PBE0 predicts that trirutile zinc antimonate (single point on the r2SCAN geometry) has a computed least direct gap of 3.49 eV. Experimentally, ZnSb2O6 (P42/mnm) has an optical gap of 3.38 eV (the weak onset of a forbidden direct transition, at an unstated temperature, from a Tauc plot, on a single crystal).
AM05 predicts that zircon-type terbium orthovanadate has an elastic constant C33 of 316 GPa, an elastic constant C44 of 45.4 GPa and an elastic constant C66 of 17.6 GPa. Experimentally, it has a C66 of 13.1 GPa.
vdW-DF-cx gives Zr5Sn3 in P63/mcm a lattice constant a of 8.452 Å and a lattice constant c of 5.734 Å. In the lab, it shows a = 8.461 Å (Mn5Si3 type).
r2SCANh predicts that CaAl4O7 (CA2) in C2/c has a computed band gap of 5.67 eV.
an optimally tuned hybrid with spin-orbit coupling predicts that Bi2ZnB2O7 (bismuth zinc oxyborate) in Pba2 (single point on the r2SCAN geometry) has a computed band gap of 4.00 eV. In experiments on Bi2ZnB2O7 (phase not stated), the band gap is 3.03 eV.
AM05 gives Heusler Mn2VAl in Fm-3m a spin moment of Mn of 1.26 μB and a spin moment of V of 0.58 μB. In the lab, it shows an ordered moment of 1.5 μB (L21, for Mn, 298 K, neutron powder diffraction) and an ordered moment of 0.9 μB (for V, by neutron diffraction).
PBE+D3 gives cubic perovskite barium tin oxide an electronic permittivity of 5.01. When it is measured, the electronic permittivity is 4.3 (cubic perovskite, single crystal, 300 K, spectroscopic ellipsometry).
r2SCAN+rVV10, harmonic predicts that 1T-titanium(IV) selenide (remark: the same as without the splitting, since it is a metal in r²SCAN+rVV10) has a highest phonon at Γ with LO-TO splitting of 303 cm⁻¹.
HSE gives Ag8SnSe6 in Pmn21 (remark: it relaxed far from the starting structure) a computed band gap of 0.74 eV. When it is measured, the band gap is 0.82 eV.
vdW-DF3-opt2 gives CdI2-type manganese diiodide a computed least direct gap of 1.45 eV. As measured, MnI2 (P-3m1) has a band gap of 4.4 eV (film, 1 layer, scanning tunnelling microscopy and spectroscopy).
rev-vdW-DF2 gives kamiokite (Fe2Mo3O8) a spin moment of Fe of 3.28 μB and a spin moment of Mo of 0.06 μB. As measured, Fe2Mo3O8 (P63mc) has an ordered moment of 4.61 μB (hexagonal polar, for Fe, 1.7 K, neutron powder diffraction).
r2SCAN+D4 gives alpha-tungsten monoboride a bulk modulus of 369 GPa. Measurements on it find a bulk modulus of 381 GPa (powder, radial X-ray diffraction in a diamond anvil cell to 36 GPa).